{"compound": "Au3CuSn4", "space_group": "P2/m", "method": "r²SCAN", "distance from tin to the closest atom in its first coordination shell [angstrom]": 2.753, "maximum distance from Sn to its first-shell neighbors [angstrom]": 2.981}
{"compound": "Sc3InAl2N6", "space_group": "Cm", "system": "-0.75% biaxial strain in the (001) plane", "method": "GGA-PBEsol", "ΔE vs. the undeformed cell [meV/atom]": 1.901, "average in-plane stress (tensile positive) [GPa]": -3.920}
{"compound": "InGa3AlSbAs4", "space_group": "Cm", "method": "r²SCAN", "ΔE_f [eV atom⁻¹]": -0.40}
{"compound": "Hf2V3In4", "space_group": "P63/mcm", "method": "GGA-PBE", "calculated band gap on the k-point mesh, which may exceed the true gap (0 if below 0.1 eV) [eV]": 0.00}
{"compound": "Ge2VSbTe5", "space_group": "P3m1", "system": "-1.6% biaxial strain in the (0001) plane", "method": "r²SCAN", "calculated energy band gap [eV]": 0.00}
{"compound": "Ga4PAs2Sb", "space_group": "P3m1", "method": "GGA-PBEsol", "Voigt–Reuss–Hill shear modulus [GPa]": 38.04, "Hill-averaged Young's modulus [GPa]": 95.62, "elastic stiffness coefficient c11 [GPa]": 119.4, "elastic stiffness coefficient c12 [GPa]": 45.01, "elastic stiffness coefficient c13 [GPa]": 28.82, "elastic stiffness coefficient c33 [GPa]": 145.8}
{"compound": "ScYO3", "space_group": "R3c", "system": "-2.25% axial strain along [0001] at fixed cross-section", "method": "mBJ", "calculated energy band gap [eV]": 5.79, "measured": "ScYO3 (phase not stated): band gap 5.8 eV (film, co-sputtered on Ge)"}
{"compound": "Sn4S4Se3Te", "space_group": "Pm", "method": "rev-vdW-DF2", "calculated energy band gap [eV]": 0.00}
{"compound": "Mo4S3Se5", "space_group": "P3m1", "system": "biaxially strained by +0.8% in the (0001) plane", "method": "MACE-MPA-0+D3(BJ) (machine-learned potential)", "atomic volume [Å³ per atom]": 19.5}
{"compound": "β-BiI", "method": "HSE06@PBE", "calculated energy band gap [eV]": 1.13, "measured": "band gap 0.12 eV (at 316 K, by angle-resolved photoemission, on a single crystal)"}
{"compound": "HgMgS2", "space_group": "P3m1", "method": "HSE06@PBE", "calculated energy band gap [eV]": 1.75}
{"compound": "Ag2ZnO4", "space_group": "I41/a", "method": "HSEsol", "calculated energy band gap [eV]": 2.18}
{"compound": "Fe3NiB4", "space_group": "Imm2", "system": "+1.2% biaxial strain in the (010) plane", "method": "GGA-PBEsol", "atomic volume [Å³ per atom]": 7.9}
{"compound": "Sc3Ta3Bi2", "space_group": "Amm2", "system": "pressure: 2 GPa", "method": "GGA-PBE", "unit-cell parameter a [angstrom]": 5.012, "lattice constant b [angstrom]": 6.193, "c lattice constant [angstrom]": 10.78, "theoretical density [g/cm3]": 10.88, "avg. NN distance r_NN [angstrom]": 2.940, "average distance from the Ta site to its first coordination shell [angstrom]": 3.015}
{"compound": "tetragonal PbTiO3", "space_group": "P4mm", "system": "-1.6% biaxial strain in the (110) plane", "method": "mBJ", "directionally averaged hole effective mass (harmonic mean) [m_0]": 0.556}
{"compound": "W3SiC4", "space_group": "P-43m", "method": "GGA-PBEsol", "ΔE_f [eV atom⁻¹]": 0.49}
{"compound": "Zr3Si", "space_group": "P42/n", "method": "BLYP", "calculated energy band gap [eV]": 0.00, "measured": "band gap 0 eV (Ti3P type, a metal, no gap)"}
{"compound": "zinc-blende HfC", "space_group": "F-43m", "method": "SevenNet-0 (machine-learned potential)", "Voigt–Reuss–Hill shear modulus [GPa]": 33.64, "Hill-averaged Young's modulus [GPa]": 94.41, "elastic stiffness coefficient c11 [GPa]": 196.8, "elastic stiffness coefficient c12 [GPa]": 145.3, "elastic stiffness coefficient c44 [GPa]": 40.21, "Poisson's ratio from the Hill-averaged bulk and shear moduli": 0.403, "measured": "HfC (Fm-3m): shear modulus 193 GPa (polycrystal, 298 K, C/Hf 0.967, adjusted to zero porosity), Poisson's ratio 0.17 (298 K); HfC (rock salt, Fm-3m): Young's modulus 424 GPa"}
{"compound": "Ag3AuCu2Sn2", "space_group": "Amm2", "system": "biaxially strained by -1.5% in the (001) plane", "method": "GGA-PBEsol", "maximum distance from Cu to its first-shell neighbors [angstrom]": 3.161, "strain component in the direction normal to (001) [%]": 2.218}
{"compound": "Mn7Co", "space_group": "Cmmm", "method": "GGA-PBEsol", "calculated energy band gap [eV]": 0.00}
{"compound": "TaSiC2", "space_group": "Pm", "method": "SCAN", "calculated energy band gap [eV]": 0.00}
{"compound": "Pb4S2SeTe", "space_group": "I-4m2", "method": "r²SCAN", "theoretical density [g/cm3]": 7.720, "avg. NN distance r_NN [angstrom]": 2.986, "unit-cell parameter a [angstrom]": 6.200, "c lattice constant [angstrom]": 12.30, "avg. NN distance at the Pb site (6 neighbors) [angstrom]": 3.094}
{"compound": "Ag6Cu6Sn3Sb", "space_group": "Pmm2", "system": "biaxially strained by -3% in the (001) plane", "method": "GGA-PBEsol", "maximum distance from Ag to its first-shell neighbors [angstrom]": 3.271, "strain component in the direction normal to (001) [%]": 5.068}
{"compound": "WMoS2Se2", "space_group": "Cm", "system": "biaxially strained by +1% in the (100) plane", "method": "LDA", "ΔE vs. the undeformed cell [meV/atom]": 3.011, "average in-plane stress (tensile positive) [GPa]": 2.553}
{"compound": "MnFePd3Ni3", "space_group": "Amm2", "system": "+1.5% uniaxial strain along [010]", "method": "MACE-MPA-0 (machine-learned potential)", "ΔE vs. the undeformed cell [meV/atom]": 1.282, "uniaxial stress σ (positive in tension) [GPa]": 2.096}
{"compound": "K2TiCl6", "space_group": "P21/c", "system": "on the lattice of K2SnCl6", "method": "r²SCAN", "calculated lowest direct band-gap energy E_dir [eV]": 2.615}
{"compound": "CsK3Cl4", "space_group": "Pm-3m", "system": "biaxially strained by +0.8% in the (001) plane", "method": "GGA-PBE", "theoretical density [g/cm3]": 2.219, "avg. NN distance r_NN [angstrom]": 3.298, "distance from chlorine to the closest atom in its first coordination shell [angstrom]": 3.298, "maximum distance from Cl to its first-shell neighbors [angstrom]": 3.334, "strain component in the direction normal to (001) [%]": -0.278}
{"compound": "NaAu2", "space_group": "Fd-3m", "system": "biaxially strained by -1% in the (001) plane", "method": "r²SCAN", "electronic density of states at the Fermi level N(E_F) [states/eV per atom]": 0.225, "ΔE vs. the undeformed cell [meV/atom]": 1.252, "average in-plane stress (tensile positive) [GPa]": -1.022}
{"compound": "YLuAl2O6", "space_group": "P21/c", "method": "r²SCAN", "calculated energy band gap [eV]": 3.56}
{"compound": "Si2CGe", "space_group": "Cm", "system": "uniaxial [100] strain of -1.2%", "method": "LDA", "atomic volume [Å³ per atom]": 14.5}
{"compound": "InAuO", "space_group": "Cmme", "system": "at 6 GPa", "method": "GGA-PBEsol", "unit-cell parameter a [angstrom]": 6.106, "lattice constant b [angstrom]": 8.600, "c lattice constant [angstrom]": 4.005, "theoretical density [g/cm3]": 10.35, "avg. NN distance r_NN [angstrom]": 2.094}
{"compound": "InAl3O6", "space_group": "R3", "method": "LDA", "electron band mass [m_0]": 0.38}